When neutral $\mathrm{v_{Mg}}$ (next to 3 S and 1 Se) in MgCdSSe in Cm (supercell of 36 atoms) is calculated with GGA-PBEsol (remark: doubtful: the moment doesn't fit the electron count, so bands are partly filled on this k-mesh), the computed largest energy gap near the Fermi level is 1.630 eV and the computed gap between the highest occupied and lowest unoccupied levels is 0.000 eV. When a neutral Ga vacancy (site 1 of 6) in Ga4AsSb3 in Cm (32-atom cell) is calculated with HSE, the computed largest energy gap near the Fermi level is 0.402 eV and the computed gap between the highest occupied and lowest unoccupied levels is 0.000 eV. Measurements on undoped GaAs0.25Sb0.75 (alloy, F-43m) find a band gap of 0.68 eV (polycrystal, 300 K, optical). When Na2GeHfSe4 in P2/m is calculated with M08-HX, the computed largest energy gap near the Fermi level is 2.873 eV and the computed gap between the highest occupied and lowest unoccupied levels is 2.873 eV. We ran r2SCAN+rVV10 on Pt$_{3}$BSi$_{8}$P$_{6}$ in P1 (near configuration) and found that its computed largest energy gap near the Fermi level is 0.478 eV and its computed gap between the highest occupied and lowest unoccupied levels is 0.000 eV. We ran PBEsol+D3 on $\mathrm{Ca_{Ba}}$ in BaLa$_{2}$ZnO$_{5}$ in I4/mcm (1 in every 4 substituted) and found that its computed largest energy gap near the Fermi level is 3.240 eV and its computed gap between the highest occupied and lowest unoccupied levels is 3.240 eV. As measured, BaLa2ZnO5 (I4/mcm) has an optical gap of 4.7 eV (roughly, from a Tauc plot for an indirect gap, at an unstated temperature, by diffuse reflectance, on a powder). When In$_{2}$Al$_{4}$PAs$_{5}$ in Cm is calculated with HSE, the computed largest energy gap near the Fermi level is 1.954 eV and the computed gap between the highest occupied and lowest unoccupied levels is 1.954 eV. When neutral $\mathrm{O_{i}}$ in perovskite potassium tantalum oxide (supercell of 40 atoms) is calculated with DFT-LDA, the computed largest energy gap near the Fermi level is 1.672 eV and the computed gap between the highest occupied and lowest unoccupied levels is 1.672 eV. Measurements on KTaO3 (Pm-3m) find a band gap of 3.6 eV (n-type). When neutral $\mathrm{Ga_{Al}}$ in Ga$_{3}$AlNP$_{3}$ in P3m1 (supercell of 32 atoms) is calculated with PBEsol0, the computed largest energy gap near the Fermi level is 0.860 eV and the computed gap between the highest occupied and lowest unoccupied levels is 0.860 eV. We ran HSE12 on a neutral O vacancy (site 2 of 3) in a sheet of As2O3 (20-atom cell) and found that its computed largest energy gap near the Fermi level is 4.039 eV and its computed gap between the highest occupied and lowest unoccupied levels is 4.039 eV. When neutral $\mathrm{v_{Ni}}$ in Cu$_{2}$NiSnO$_{4}$ in P2/m (supercell of 32 atoms) is calculated with HSE, the computed largest energy gap near the Fermi level is 0.942 eV, the computed gap between the highest occupied and lowest unoccupied levels is 0.000 eV, the total spin magnetic moment of the cell is 4 μB and the largest single-site spin moment (m$_{max}$) is 1.733 μB. When $\mathrm{Cu_{Pd}}$ in PbPdF$_{4}$ in I4/mcm (1 in every 4 substituted) is calculated with HSE, the computed largest energy gap near the Fermi level is 3.175 eV, the computed gap between the highest occupied and lowest unoccupied levels is 3.175 eV, the total spin magnetic moment of the cell is 1 μB and the largest single-site spin moment (m$_{max}$) is 0.818 μB. We ran HSE on In$_{4}$P$_{3}$As in Pm and found that its computed largest energy gap near the Fermi level is 1.108 eV and its computed gap between the highest occupied and lowest unoccupied levels is 1.108 eV. We ran RS-DDH on neutral $\mathrm{v_{S}}$ (site 1 of 2) in Cd$_{2}$OS in Cm (supercell of 32 atoms) and found that its computed largest energy gap near the Fermi level is 1.899 eV and its computed gap between the highest occupied and lowest unoccupied levels is 1.899 eV. When La$_{4}$HfZrO$_{10}$ in Amm2 is calculated with r2SCAN+D3(BJ), the computed largest energy gap near the Fermi level is 4.014 eV and the computed gap between the highest occupied and lowest unoccupied levels is 4.014 eV. We ran GGA-PBEsol on neutral $\mathrm{v_{Ge}}$ (site 4 of 8) in Ge$_{2}$SSe in Cm (supercell of 48 atoms) and found that its computed largest energy gap near the Fermi level is 0.205 eV and its computed gap between the highest occupied and lowest unoccupied levels is 0.000 eV. When undoped Ge2SSe (alloy, Pnma) is measured, the band gap is 1.38 eV (polarised absorption and photoreflectance). When $\mathrm{Sr_{Ba}}$ in BaLa$_{2}$S$_{4}$ in I$\bar{4}$2d (1 in every 4 substituted) is calculated with vdW-DF-cx, the computed largest energy gap near the Fermi level is 2.154 eV and the computed gap between the highest occupied and lowest unoccupied levels is 2.154 eV. We ran HSE on Bi substituting for As in CaGa2As2 in P63/mmc (25% Bi) (remark: doubtful: the k-mesh, or the interpolation on it, may be too coarse) and found that its computed largest energy gap near the Fermi level is 0.208 eV and its computed gap between the highest occupied and lowest unoccupied levels is 0.208 eV. We ran HSE on neutral $\mathrm{P_{V}}$ in orthorhombic PVO$_{4}$ in Cmcm (supercell of 36 atoms) (remark: not the ground state) and found that its computed largest energy gap near the Fermi level is 2.814 eV, its computed gap between the highest occupied and lowest unoccupied levels is 2.814 eV, its total spin magnetic moment of the cell is 10 μB and its largest single-site spin moment (m$_{max}$) is 1.664 μB. When $\mathrm{Sc_{Sn}}$ in LN-type zinc metastannate (1 in every 8 substituted) is calculated with r²SCAN, the computed largest energy gap near the Fermi level is 2.317 eV and the computed gap between the highest occupied and lowest unoccupied levels is 0.000 eV. Measurements on undoped ZnSnO3 (R3c) find a band gap of 3.4 eV. When HgZn$_{7}$SeTe$_{7}$ in Pm is calculated with DFT-LDA, the computed largest energy gap near the Fermi level is 0.522 eV and the computed gap between the highest occupied and lowest unoccupied levels is 0.522 eV. When Se substituting for S in AgCNS in Pnnm (6.25% Se) is calculated with HSE, the computed largest energy gap near the Fermi level is 3.379 eV and the computed gap between the highest occupied and lowest unoccupied levels is 3.379 eV. Experiment gives AgCNS (C2/c) a band gap of 3.4 eV (powder, nanostructure, diffuse reflectance). We ran HSE on $\mathrm{Te_{P}}$ in BaMg$_{2}$P$_{2}$ in I4/mmm (1 in every 18 substituted) and found that its computed largest energy gap near the Fermi level is 1.286 eV and its computed gap between the highest occupied and lowest unoccupied levels is 0.000 eV. When Sb substituting for Se (next to 1 In and 3 Zn) in Zn3InAlSe6 in R3 (1 in 18) is calculated with r2SCAN+D3(BJ), the computed largest energy gap near the Fermi level is 1.549 eV and the computed gap between the highest occupied and lowest unoccupied levels is 0.000 eV. We ran HISS on Te substituting for I in a sheet of CdI2 (1 in 24) and found that its computed largest energy gap near the Fermi level is 2.519 eV, its computed gap between the highest occupied and lowest unoccupied levels is 0.865 eV, its total spin magnetic moment of the cell is 1 μB and its largest single-site spin moment (m$_{max}$) is 0.470 μB. When $\mathrm{Mg_{Ge}}$ in stannite copper cadmium germanium selenide (1 in every 5 substituted) is calculated with HSE, the computed largest energy gap near the Fermi level is 0.845 eV and the computed gap between the highest occupied and lowest unoccupied levels is 0.000 eV. Experiment gives undoped Cu2CdGeSe4 (stannite, I-42m) a band gap of 1.29 eV (300 K, indirect). We ran r²SCAN on $\mathrm{Na_{La}}$ in m-lanthanum niobate (1 in every 4 substituted) and found that its computed largest energy gap near the Fermi level is 3.880 eV and its computed gap between the highest occupied and lowest unoccupied levels is 0.000 eV. In experiments on undoped LaNbO4 (monoclinic fergusonite, C2/c), the band gap is 4.35 eV (powder, UV-vis diffuse reflectance). When neutral $\mathrm{H_{i}}$ in MgBiO$_{3}$ in R$\bar{3}$ (supercell of 70 atoms) is calculated with HSE, the computed largest energy gap near the Fermi level is 0.991 eV and the computed gap between the highest occupied and lowest unoccupied levels is 0.000 eV. We ran r²SCAN on Ge$_{8}$SSe$_{7}$ in Pm and found that its computed largest energy gap near the Fermi level is 1.076 eV and its computed gap between the highest occupied and lowest unoccupied levels is 1.076 eV. We ran HSE12s on neutral $\mathrm{Te_{i}}$ in Hg$_{4}$ZnSeTe$_{4}$ in I$\bar{4}$ (supercell of 30 atoms) and found that its computed largest energy gap near the Fermi level is 0.763 eV and its computed gap between the highest occupied and lowest unoccupied levels is 0.763 eV. When neutral $\mathrm{Li_{i}}$ in ytterbium chromite in Pnma (supercell of 40 atoms) is calculated with PBEsol+SOC (remark: 4f levels left out; 4f moments left out), the computed largest energy gap near the Fermi level is 0.851 eV and the computed gap between the highest occupied and lowest unoccupied levels is 0.000 eV. We ran r²SCAN on neutral $\mathrm{v_{Te}}$ (site 3 of 3) in Ge$_{8}$S$_{3}$Te$_{5}$ in Cm (supercell of 32 atoms) and found that its computed largest energy gap near the Fermi level is 0.322 eV and its computed gap between the highest occupied and lowest unoccupied levels is 0.322 eV. When cadmium diphosphide in Pna2$_{1}$ is calculated with r2SCAN0, the computed largest energy gap near the Fermi level is 2.900 eV and the computed gap between the highest occupied and lowest unoccupied levels is 2.900 eV. Experimentally, CdP2 (phase not stated) has a band gap of 2.02 eV.